Computed values

1. HfRuNiSi2 in I-4m2: DFT (PBEsol) bulk resistivity at room temperature 20 μΩ cm
2. YCu in Pm-3m: DFT (PBE) ΔE_f -0.3 eV/atom [measured: formation enthalpy -39 kJ/mol]